With hybrid DFT (HSE06), we obtain for Cd5SnS5Se (Pm) (on the lattice of Pb5SnS5Se) a computed Eg (direct) of 1.793 eV.

Calculations on HfFeHg₄ (F4̄3m) with DFT-PBEsol yield a net magnetization of 0.33 Bohr magnetons per atom.

With MACE-MPA-0 (machine-learned potential), we obtain for Ti3MoCo2 (P-3m1) a ΔHf of -0.32 eV per atom.

With DFT-PBEsol, we obtain for Os₄O₅ (Cmcm) a θD from elastic constants of 352.3 K.

Calculations on cubic perovskite SrFeO3 (Pm-3m) (spins parallel) with DFT (LDA) yield a largest atomic spin magnetic moment of 2.495 Bohr magnetons. Experimentally, SrFeO3 (cubic perovskite, Pm-3m) has an ordered moment of 2.96 μB (single crystal, for Fe, 2 K, single-crystal neutron diffraction).

With hybrid DFT (HSE06), we obtain for LaCuOSe (P4/nmm) a computed band gap Eg of 2.76 eV. Experiment gives it a band gap of 2.8 eV (ZrCuSiAs type).

With HSE06+D3, we obtain for Sb₂Se₂Te (R3̄m) (uniaxially strained by -1% along [112̄0]) a computed Eg (direct) of 0.874 eV, a strain energy of 0.618 meV atom⁻¹ and a longitudinal stress in uniaxial tension (+) or compression (−) of -0.663 GPa.

With r²SCAN+rVV10+SOC, we obtain for C₁₀H₂₂MnN₄O₁₆P₄ (P1̄) (P = 7.5 GPa) a largest atomic spin magnetic moment of 4.546 Bohr magnetons and a largest single-atom μ_orb (magnitude) of 0.001 Bohr magnetons.

Calculations on Cd₅HgS₅Se (Cm) with DFT (r2SCAN) yield a V/N of 26.1 Å^3/atom.

Calculations on YRh₂Si₂ (I4/mmm) with DFT-PBEsol yield a ΔHf of -1.18 eV per atom.

With MACE-MPA-0 (machine-learned potential), we obtain for InAl4P4As (I-4) (remark: without LO-TO splitting) a highest phonon wavenumber at q = 0 (without LO–TO splitting) of 411 cm-1.

With DFT (r2SCAN), we obtain for K2NiF4-type Ba₂ZrO₄ (uniaxially strained by +1% along [001]) a strong-absorption edge at α = 10 × 10⁴ cm⁻¹ of 4.651 eV, a reflectivity R(λ = 589 nm) of 12.72 %, a refractive index at 589 nm of 2.109, a 589 nm extinction coefficient of 0.000, a refractive index at 193 nm of 2.317 and a 193 nm extinction coefficient of 1.036.